Calculated properties

| compound | symmetry | system | method | mean atomic volume [Å³/atom] | experimental value |
|---|---|---|---|---|---|
| Al$_{2}$CuIrAg$_{2}$ | F222, No. 22 | - | PBEsol | 16 | - |
| β-copper(I) tetraiodomercurate(II) | - | - | GFN1-xTB (tight binding) | 33 | volume = 32.45 Å³/atom (diffraction) |
| TiMoSi3C5 | P3m1 | -1% biaxial strain in the (0001) plane | PBEsol | 11 | - |
| Ga$_{3}$Ir$_{2}$ | P$\bar{3}$m1, No. 164 | - | r2SCAN | 16 | - |
| Al$_{5}$InN$_{6}$ | R3, No. 146 | - | PBEsol | 11 | - |
| Pb$_{4}$Al$_{4}$Sc$_{3}$Y | Cm, No. 8 | - | PBEsol | 22 | - |
| SnHf$_{3}$S$_{8}$ | P$\bar{3}$m1, No. 164 | - | r2SCAN+D3(BJ) | 23 | - |
| ordered Mg$_{0.25}$Zn$_{0.75}$GeAs$_{2}$ | P1, No. 1 | - | PBEsol | 23 | - |
| GaAl4N5 | I-4 | - | optPBE-vdW | 11 | - |
| ordered Ga$_{0.75}$Al$_{0.25}$As$_{0.25}$P$_{0.75}$ | Pm, No. 6 | - | r2SCAN+SOC | 21 | - |
| VMg$_{4}$PAs$_{6}$ | Cm, No. 8 | - | MS-PBEl | 25 | - |
| LuLiSi$_{2}$O$_{6}$ | R$\bar{3}$, No. 148 | - | OFR2 | 10 | - |
| half-Heusler PtHfGe | F$\bar{4}$3m, No. 216 | pressure: 10 GPa | r2SCAN | 18 | - |
| ordered CuAl$_{0.5}$Ga$_{0.5}$Cl$_{4}$ | C2, No. 5 | - | SOGGA | 24 | - |
| Zn$_{3}$S$_{2}$Te | I$\bar{4}$m2, No. 119 | - | r2SCAN | 22 | - |
| LaAcK$_{2}$Se$_{4}$ | P2/m, No. 10 | - | PBEsol | 32 | - |
| In$_{7}$N$_{3}$Sb$_{4}$ | R3, No. 146 | pressure: 6 GPa | r2SCAN | 23 | - |
| ordered PbSnSe$_{0.5}$STe$_{0.5}$ | Pmmm, No. 47 | - | HSE06 | 28 | - |
| CuPtY$_{2}$ | Amm2, No. 38 | - | BEEF-vdW | 22 | - |
| CaCo2Si2 | I4/mmm | +1% uniaxial strain along [110] | PBEsol | 15 | - |
| MoCo$_{2}$Si$_{3}$ | P$\bar{4}$m2, No. 115 | - | PET-OMat-S (machine-learned potential) | 14 | - |
| InSc$_{2}$N$_{3}$ | P2/m, No. 10 | - | PET-OMAD-S (machine-learned potential) | 12 | - |
| beta-lithium antimonide | - | - | PBEsol | 17 | volume = 17.64 Å³/atom (diffraction) |
| In$_{4}$SnSe$_{7}$ | P$\bar{3}$m1, No. 164 | - | LDA | 24 | - |
| SnPbSSe | R3m, No. 160 | uniaxial [1$\bar{1}$00] strain of -0.8% | PBEsol | 26 | - |
| Ag$_{2}$Zr$_{2}$Ca | I4/mmm, No. 139 | - | LDA | 22 | - |
| PdK$_{2}$ClBr$_{3}$ | Amm2, No. 38 | - | BLYP | 36 | - |
| Sn$_{2}$Se | P6$_{3}$/mmc, No. 194 | - | HSE06 | 26 | - |
| AlGaZn$_{3}$ | P6$_{3}$mc, No. 186 | - | SG4 | 15 | - |
| NiNa$_{2}$O$_{2}$ | P$\bar{3}$m1, No. 164 | - | r2SCAN | 14 | NiNa2O2 (Cmc21): volume = 11.84 Å³/atom (diffraction) |
| Al$_{2}$Sc$_{2}$YN$_{5}$ | I4/mmm, No. 139 | - | HSE06 | 11 | - |
| Pd$_{2}$ScAg$_{2}$ | C2/m, No. 12 | - | WC | 16 | - |